Ag$_{2}$HgGeTe$_{4}$ (I$\bar{4}$2m, tetragonal), ε$_{biax}$ = +0.5% in the (100) plane
functional: r2SCAN
computed band gap: 0.00 eV

La$_{2}$ZrN$_{3}$ (P$\bar{3}$m1, trigonal)
functional: r²SCAN+SOC
computed band gap: 0.00 eV

Al$_{2}$AsSbO$_{8}$ (Cmmm, orthorhombic)
functional: PBEsol
computed band gap: 1.51 eV

BeCu$_{2}$SiS$_{4}$ (I$\bar{4}$2m, tetragonal), ε$_{biax}$ = +2% in the (100) plane
functional: HSE03
computed band gap: 2.47 eV

Ba$_{2}$InO$_{3}$Br (P4/nmm, tetragonal)
functional: HSE06
computed band gap: 3.26 eV

Li2TiTeO6 (Fm-3m)
functional: HSE06
computed band gap: 3.75 eV
experiment: Li2TiTeO6 (Pnn2): band gap 3.67 eV

CsCl-type IrAl, ε$_{biax}$ = +2.25% in the (110) plane
functional: HSE06
computed band gap: 0.00 eV

wurtzite AlN (P63mc), +2% uniaxial strain along [0001]
functional: DD-r²SCANH
computed band gap: 6.52 eV
experiment: unstrained AlN (hexagonal, P63mc): band gap 6.0 eV

VGaO$_{3}$ (R$\bar{3}$, rhombohedral), in the unit cell of VAlO$_{3}$
functional: PBEsol+DMFT
computed band gap: 0.72 eV

MgHgPb$_{2}$As$_{3}$P (P1, triclinic), in the unit cell of MgHgSn$_{2}$As$_{3}$P
functional: LDA
computed band gap: 0.00 eV

In$_{3}$GaP$_{4}$ (P3m1, trigonal)
functional: WC
computed band gap: 0.41 eV
experiment: In0.75Ga0.25P (P63mc): band gap 1.6 eV (nanostructure, 10 K, photoluminescence assigned to band-to-band emission)

FeO2 (P42nm), -0.8% uniaxial strain along [100]
functional: HSE06
computed band gap: 1.29 eV

Ag$_{2}$Pd$_{3}$Zn (P4/mmm, tetragonal)
functional: optB86b-vdW
computed band gap: 0.00 eV

Hf$_{2}$GeN$_{4}$ (I$\bar{4}$2d, tetragonal), -2.4% uniaxial strain parallel to [001]
functional: HSE06
computed band gap: 2.65 eV

YCuSe$_{2}$ (P2/m, monoclinic)
functional: M05
computed band gap: 2.53 eV

Cu$_{2}$GeS$_{2}$Se (Imm2, orthorhombic), ε$_{biax}$ = -1% in the (001) plane
functional: HSE06
computed band gap: 0.81 eV